LaBiO4 [P2_1/c], substitutional hafnium on the bismuth site (HfBi), on 1 of 4 sublattice sites by optB88-vdW -> computed widest gap near the Fermi level 1.999 eV, computed gap between filled and empty levels 0.000 eV
K2Mg3SiP4 [C2], substitutional silver on the magnesium site (AgMg) (site 1 of 3), on 1 of 9 sublattice sites by r2SCAN meta-GGA -> computed widest gap near the Fermi level 1.435 eV, computed gap between filled and empty levels 0.000 eV
Pb3TiO5 [P2_1], substitutional silver on the lead site (AgPb) (site 2 of 3), doped with 16.7% silver by mBJ (remark: doubtful) -> computed widest gap near the Fermi level 1.338 eV
RbSc5Te8 [C2/m] by B1WC -> computed widest gap near the Fermi level 1.187 eV, computed gap between filled and empty levels 1.187 eV
rh-In2O3, substitutional copper on the indium site (CuIn), on 1 of 12 sublattice sites by r2SCAN50 -> computed widest gap near the Fermi level 5.911 eV, computed gap between filled and empty levels 5.911 eV, net spin moment of the cell 2 μB, largest spin moment on one atom 1.221 μB [experiment: undoped In2O3 (rhombohedral (corundum-type), from the matched diffraction card and hexagonal indexing, R-3c): optical gap = 3.08 eV (powder, UV-visible absorption)]
Rb2Ag4S3 [C2/m], substitutional lead on the silver site (PbAg) (8-fold site), doped with 6.25% lead by HSE06 hybrid DFT -> computed widest gap near the Fermi level 1.069 eV, computed gap between filled and empty levels 0.000 eV
Rb2PdF3Cl [Amm2], neutral rubidium vacancy (VRb), 28 atoms/cell by HSE06 hybrid DFT -> computed widest gap near the Fermi level 3.030 eV, computed gap between filled and empty levels 0.157 eV, net spin moment of the cell 1 μB, largest spin moment on one atom 0.194 μB
KNaC2 [Pnma], Rb dopant on a K site, site fraction 1/8 by revPBE0 -> computed widest gap near the Fermi level 6.265 eV, computed gap between filled and empty levels 6.265 eV
Mo4SSe5Te2 [P1], neutral sulfur on the molybdenum site (SMo) (site 1 of 4), 24 atoms/cell by HSE06 hybrid DFT (remark: doubtful) -> computed widest gap near the Fermi level 0.396 eV, computed gap between filled and empty levels 0.396 eV
LaYSiO5 [Pc], substitutional antimony on the silicon site (SbSi) (site 1 of 2), on 1 of 4 sublattice sites by HISS (remark: doubtful) -> computed widest gap near the Fermi level 2.288 eV
Hf2TiVO8 [Pmmm], neutral titanium on the hafnium site (Ti_{Hf}) (site 2 of 2), 36 atoms/cell by MS-B86bl -> computed widest gap near the Fermi level 0.398 eV, computed gap between filled and empty levels 0.302 eV
Mg3S2Se [Cc] by HSE06 hybrid DFT -> computed widest gap near the Fermi level 4.099 eV, computed gap between filled and empty levels 4.099 eV
GeSi5 [R3], neutral H interstitial, 48-atom cell by HSE06 hybrid DFT -> computed widest gap near the Fermi level 0.629 eV, computed gap between filled and empty levels 0.000 eV
MgB7 [C2/m], substitutional oxygen on the boron site (OB) (site 1 of 5), on 1 of 56 sublattice sites by HSE06 hybrid DFT (remark: doubtful) -> computed widest gap near the Fermi level 0.453 eV [experiment: undoped MgB7 (Imma): band gap = 1.9 eV (single crystal, UV-vis spectroscopy)]
Ga5Al3As6Sb2 [Pm] by r2SCAN-L -> computed widest gap near the Fermi level 0.751 eV, computed gap between filled and empty levels 0.751 eV
KB3S5 [P1] by HSE06 hybrid DFT -> computed widest gap near the Fermi level 3.633 eV, computed gap between filled and empty levels 3.633 eV
La6Ni2In2SbS13 [P3] by DFT (PBEsol) (remark: not the ground state) -> computed widest gap near the Fermi level 0.821 eV
BaSr2O3 [Immm] by GW (G0W0 from r2SCAN) -> computed widest gap near the Fermi level 4.036 eV, computed gap between filled and empty levels 4.036 eV
HfZr3S4Se4 [P1] by r2SCAN+rVV10 -> computed widest gap near the Fermi level 0.811 eV, computed gap between filled and empty levels 0.811 eV
GeSiO4 [P-42_1m], neutral oxygen vacancy (VO) (next to 1 Ge and 2 Si), 24 atoms/cell by B3LYP -> computed widest gap near the Fermi level 4.189 eV, computed gap between filled and empty levels 4.189 eV
Sn2S3Se [P3m1] by PBE0@PBE -> computed widest gap near the Fermi level 2.100 eV, computed gap between filled and empty levels 2.100 eV
CsNiC3N3S3 [P2_1/c] by BEEF-vdW (remark: doubtful) -> computed widest gap near the Fermi level 1.860 eV
ZnInAlTe4 [I-4], Pb substituting for In, 1 in 8 by HSE06 hybrid DFT -> computed widest gap near the Fermi level 0.747 eV, largest spin moment on one atom 0.140 μB
HfTi2GeO8 [Pmm2], substitutional bismuth on the germanium site (BiGe), on 1 of 4 sublattice sites by r2SCAN meta-GGA -> computed widest gap near the Fermi level 1.077 eV, computed gap between filled and empty levels 0.301 eV